compound; space group; case; experiment; method; remark; result
stannite-type copper magnesium tin selenide; -; -; -; r2SCAN+rVV10; -; formation energy -0.6 eV per atom
DyAl2; Fd-3m; -; -; r2SCAN meta-GGA; -; "root mean square Fermi velocity 3.76 10⁵ m/s; a-axis plasma frequency 3.64 eV; intraband plasma frequency for b-axis polarisation 3.64 eV; plasma frequency for light polarized along c 3.64 eV"
monoclinic NbGaO3; C2/m; -; -; r2SCAN meta-GGA; -; formation energy -2.2 eV per atom
trigonal Ti16O; P-3m1; spin-unpolarized; -; r2SCAN meta-GGA; -; calculated band-gap energy 0.0 eV
monoclinic GaPtY2; P2_1/m; -; -; r2SCAN meta-GGA; -; V/N 23 Å^3/atom
monoclinic NbTiYO6; P2_1/c; neutral oxygen-site vacancy; -; r2SCAN+U; -; net magnetic moment of the vacancy supercell relative to the pristine supercell 0.00 Bohr magnetons
monoclinic lanthanum dititanate (La2Ti2O7); P2_1; -; band gap = 4.05 eV (layered perovskite, powder, UV-Vis diffuse reflectance); HSE06 hybrid DFT; -; calculated minimum direct band gap 4.50 eV
triclinic Pd7SrSe16O40; P-1; -; -; HSE06+D3; -; V/N 15 Å^3/atom
rhombohedral Al3ZnHf2(0001) slab; R-3m; -; -; r2SCAN meta-GGA; -; surface energy 1.9 J/m²
Ca2PtRhO6; P21/c; neutral O vacancy, O-rich; -; r2SCAN meta-GGA; -; defect formation enthalpy ΔH_f 2.7 eV
hexagonal Fe3MnTi2(10-10) slab; P6_3/mmc; slab: large; -; RPBE; -; energy of oxygen adsorption with the revised Perdew–Burke–Ernzerhof (RPBE) functional -2.59 eV
Hf2Ti3Si4; P41212; (110) surface; -; r2SCAN meta-GGA; -; surface energy 2.2 J/m²
tetragonal Nb3Si(2 1 0) slab; -; -; -; r2SCAN meta-GGA; -; WF 4.0 eV
Ba3GeO; Pnma; -; -; r2SCAN+rVV10; -; net magnetization 0.0 μ_B/atom
trigonal PdCdTeO6; P-31c; -; -; r2SCAN+rVV10; -; V/N 12 Å^3/atom
orthorhombic In2IrSm; Cmcm; -; -; r2SCAN+rVV10, for its lowest face; -; "surface formation energy per unit area 1.18 J/m²; WF 3.30 eV"
V2InN; P63/mmc; (10-12) surface; -; r2SCAN meta-GGA; -; WF 4.0 eV
Pb4Hf3TiO12; Pm; -; -; r2SCAN meta-GGA; -; net magnetization 0.0 μ_B/atom
orthorhombic IrNiTm; Imma; -; -; r2SCAN meta-GGA; -; "crystallographic density D_x 14.62 g/cm^3; energy relative to the most stable decomposition products -15 meV per atom; total DOS at the Fermi energy 0.85 per eV per atom"
ZnSnAs2; P-4m2; -; ZnSnAs2 (I-42d): formation enthalpy = -58.6 kJ/mol, or -0.152 eV/atom; r2SCAN+rVV10; -; formation energy -0.2 eV per atom
Sr2ZnMoO6; P21/c; -; -; r2SCAN meta-GGA; -; formation energy -2.6 eV per atom
wurtz-stannite GaCd2AgS4; -; -; -; a search for surface states (r2SCAN); may differ on a face or cut of like energy; "calculated energy depth to which empty surface states extend into the bandgap 0.00 eV; calculated extent of occupied surface states into the band gap 0.06 eV; calculated combined extension of occupied and unoccupied surface states into the gap 0.06 eV"
γ-indium monoselenide; R3m; -; -; rev-vdW-DF2; -; net magnetization 0.0 μ_B/atom
chalcopyrite cadmium silicon phosphide; -; -; -; r2SCAN meta-GGA; -; "shallow-donor binding energy in the hydrogenic effective-mass approximation 35.2 meV; hydrogenic donor radius 16.8 angstrom; effective static dielectric constant seen by a point charge 12.1"